Computed values

1. C$_7$H$_8$Se [P2$_1$]: DD-r²SCANH calculated energy gap 5.8 eV
2. Sn$_3$Si$_3$C$_8$ [R3m]: GAM calculated energy gap 0.0 eV
3. IrRbCsCl$_4$Br$_2$ [I$\bar{4}$m2], +2.4% (001) biaxial strain: AM05 (remark: doubtful: the average over energy may be far from the value at the Fermi level itself, and can even change the other way) DOS within ~0.2 eV of E$_F$ 0.851 states/eV per atom
4. GaMgBSe$_2$STe [P1]: HSE06 volume per atom 24 Å³ per atom
5. cubic TiSrO$_3$ [Pm$\bar{3}$m]: PBEsol (remark: doubtful) lowest ω$_{opt}$(Γ) (< 0 if imaginary) -74.46 cm-1
6. NiCoSi$_2$ [Pmn2$_1$]: PET-OMAD-S (machine-learned potential) volume per atom 12 Å³ per atom
7. C$_{12}$H$_8$O$_2$S [C2/c], under an applied pressure of 1.5 GPa: HSE06+D3 volume per atom 10 Å³ per atom [experiment: C12H8O2S (C2/c) at ambient pressure: volume 10.61 Å³/atom (173 K, diffraction)]
8. Sc2ZnAl [P4/mmm]: PBEsol DOS within ~0.2 eV of E$_F$ 0.642 states/eV per atom, ⟨v$_F$⟩ 3.236 10⁵ m/s, modulus of rigidity (Hill average) 48.56 GPa, Young's modulus (Voigt–Reuss–Hill average) 121.9 GPa, ν (Hill average) 0.255, longitudinal sound speed in the polycrystalline material 5.992 km/s
9. HgMgSe$_2$ [R3m]: PBEsol (remark: doubtful: the gap is so narrow that the bands may be inverted) directionally averaged hole effective mass (harmonic mean) 0.086 m_0
10. ZrHfZn$_2$N$_4$ [P2/m]: PBEsol compression modulus 207 GPa
11. wolframite-type NiMoO4 [P2/c], +1.6% uniaxial strain along [010]: M06-SX maximum atom-resolved spin moment 1.769 μ_B [experiment: unstrained NiMoO4 (C2/m): ordered moment 1.62 μB (for Ni, 1.5 K, neutron powder diffraction)]
12. K2RbAsF6 [Fm-3m, cubic]: PBEsol formation energy per atom -2.5 eV atom⁻¹
13. Pt$_2$SnZrSe$_8$ [P1]: evGW@r²SCAN calculated minimum direct energy gap 1.588 eV
14. CoPb$_2$PO$_6$ [Fm$\bar{3}$m]: PBEsol+DMFT highest long-lived on-site d-electron moment in the paramagnetic (PM) phase 3.763 μ_B, maximum instantaneous local moment of a d shell 3.791 μ_B
15. SnNiCo$_2$ [P4/mmm]: GAM longitudinal sound speed in the polycrystalline material 4.706 km/s, aggregate shear-wave velocity V$_S$ 2.387 km/s, Debye temperature derived from elastic moduli 336.6 K
16. Nb5CuAl4 [P4/mmm], +1.6% biaxial strain in the (110) plane, other dimensions held: PBEsol DOS within ~0.2 eV of E$_F$ 0.608 states/eV per atom, strain-induced change in total energy 7.447 meV atom⁻¹, mean in-plane normal stress in the tension-positive convention 4.744 GPa